Calculated properties

* HfTiC (R3m): r2SCAN phonon resistivity ρph perpendicular to c at T = 300 K 28.40 μΩ-cm, phonon-limited resistivity along the c axis at 300 K 52.62 μΩ-cm, total EPC strength λ 0.443, electron MFP at 300 K 4.326 nm
* rock-salt ScS, ε_biax = +3% in the (111) plane, all other strains zero: PBEsol (remark: doubtful) phonon resistivity ρph perpendicular to c at T = 300 K 45.94 μΩ-cm, phonon-limited resistivity along the c axis at 300 K 45.48 μΩ-cm, total EPC strength λ 1.116, electron MFP at 300 K 2.062 nm; vs observed: unstrained ScS (Fm-3m): resistivity = 20 μΩ cm (300 K); unstrained ScS (rocksalt, Fm-3m): electron–phonon coupling constant = 0.61 (ceramic, by McMillan's formula, specific heat with McMillan formula)
* hexagonal WC, uniaxially strained by +2.4% along [0001], zero transverse strain: PBEsol phonon resistivity ρph perpendicular to c at T = 300 K 14.07 μΩ-cm, phonon-limited resistivity along the c axis at 300 K 9.474 μΩ-cm, total EPC strength λ 0.132, electron MFP at 300 K 26.05 nm; vs observed: unstrained WC (P-6m2): resistivity = 19.2 μΩ cm (printed as conductivity); unstrained WC (δ-WC, hexagonal, P-6m2): resistivity = 20 μΩ cm
* Ti2InC (P63/mmc), +2% biaxial strain in the (0001) plane: PBEsol phonon resistivity ρph perpendicular to c at T = 300 K 9.276 μΩ-cm, phonon-limited resistivity along the c axis at 300 K 42.34 μΩ-cm, total EPC strength λ 0.135, electron MFP at 300 K 17.96 nm; vs observed: unstrained Ti2InC (P63/mmc): resistivity = 20 μΩ cm (polycrystal, 295 K), resistivity = 20 μΩ cm (300 K)
* hexagonal NbB₂: PBEsol (remark: doubtful) phonon resistivity ρph perpendicular to c at T = 300 K 8.622 μΩ-cm, phonon-limited resistivity along the c axis at 300 K 8.452 μΩ-cm, total EPC strength λ 0.688; vs observed: resistivity = 12 μΩ cm (298 K, probably sintered sample), electron–phonon coupling constant = 0.36 (polycrystal, by McMillan's formula, McMillan formula from calorimetric Tc and Debye temperature)
* AlNbC₂ (P6̄m2, No. 187): r2SCAN (remark: doubtful) phonon resistivity ρph perpendicular to c at T = 300 K 61.94 μΩ-cm, phonon-limited resistivity along the c axis at 300 K 93.52 μΩ-cm, total EPC strength λ 0.338, electron MFP at 300 K 7.035 nm
* NbWMo (I4mm): PBEsol phonon resistivity ρph perpendicular to c at T = 300 K 3.558 μΩ-cm, phonon-limited resistivity along the c axis at 300 K 4.446 μΩ-cm, total EPC strength λ 0.193, electron MFP at 300 K 24.28 nm
* hcp Re (P6₃/mmc, No. 194), P = 5 GPa: PBEsol phonon resistivity ρph perpendicular to c at T = 300 K 13.23 μΩ-cm, phonon-limited resistivity along the c axis at 300 K 9.309 μΩ-cm, total EPC strength λ 0.645, electron MFP at 300 K 5.836 nm; vs observed: Re (P63/mmc) at ambient pressure: resistivity = 17.5 μΩ cm (single crystal, in the basal plane, 275 K), electron–phonon coupling constant = 0.46 (by McMillan's formula); Re (hcp, P63/mmc) at ambient pressure: resistivity = 17.63 μΩ cm (single crystal, along c, 300 K)
* rock-salt LaS, +1% biaxial strain parallel to (001): PBEsol phonon resistivity ρph perpendicular to c at T = 300 K 15.29 μΩ-cm, phonon-limited resistivity along the c axis at 300 K 14.03 μΩ-cm, total EPC strength λ 0.368, electron MFP at 300 K 7.911 nm; vs observed: unstrained LaS (Fm-3m): resistivity = 25 μΩ cm (295 K)
* TaP (P6₃/mmc, No. 194): r2SCAN phonon resistivity ρph perpendicular to c at T = 300 K 35.95 μΩ-cm, phonon-limited resistivity along the c axis at 300 K 30.47 μΩ-cm, electron MFP at 300 K 6.572 nm; vs observed: TaP (I41md): resistivity = 77.98 μΩ cm (single crystal, in the basal plane, 300 K, dc transport in a PPMS)
* LuRu₂Si₂ (I4/mmm, No. 139): PBEsol phonon resistivity ρph perpendicular to c at T = 300 K 19.94 μΩ-cm, phonon-limited resistivity along the c axis at 300 K 12.42 μΩ-cm, total EPC strength λ 0.305, electron MFP at 300 K 7.898 nm
* Pt2Al3 (P-3m1), +3% biaxial strain in the (0001) plane: r2SCAN phonon resistivity ρph perpendicular to c at T = 300 K 6.327 μΩ-cm, phonon-limited resistivity along the c axis at 300 K 10.84 μΩ-cm, total EPC strength λ 0.199, electron MFP at 300 K 24.77 nm
* B32 LiAl, -1% biaxial strain parallel to (001): PBEsol phonon resistivity ρph perpendicular to c at T = 300 K 34.47 μΩ-cm, phonon-limited resistivity along the c axis at 300 K 29.71 μΩ-cm, total EPC strength λ 0.274, electron MFP at 300 K 12.58 nm; vs observed: unstrained LiAl (Fd-3m): resistivity = 27 μΩ cm (295 K)
* Nb2AlC MAX phase (P63/mmc), +2.4% uniaxial strain along [0001]: PBEsol phonon resistivity ρph perpendicular to c at T = 300 K 11.67 μΩ-cm, phonon-limited resistivity along the c axis at 300 K 58.11 μΩ-cm, total EPC strength λ 0.320, electron MFP at 300 K 8.764 nm; vs observed: unstrained Nb2AlC (P63/mmc): resistivity = 29 μΩ cm (300 K), resistivity = 39 μΩ cm (295 K)
* NaCl-type ScAs, +1% biaxial strain parallel to (001): PBEsol phonon resistivity ρph perpendicular to c at T = 300 K 15.60 μΩ-cm, phonon-limited resistivity along the c axis at 300 K 14.38 μΩ-cm, total EPC strength λ 0.120, electron MFP at 300 K 26.64 nm; vs observed: unstrained ScAs (Fm-3m): resistivity = 219 μΩ cm (powder, 300 K, four-lead)
* TaNbCN (P3m1, No. 156): r2SCAN phonon resistivity ρph perpendicular to c at T = 300 K 40.70 μΩ-cm, phonon-limited resistivity along the c axis at 300 K 61.59 μΩ-cm, total EPC strength λ 0.823, electron MFP at 300 K 2.388 nm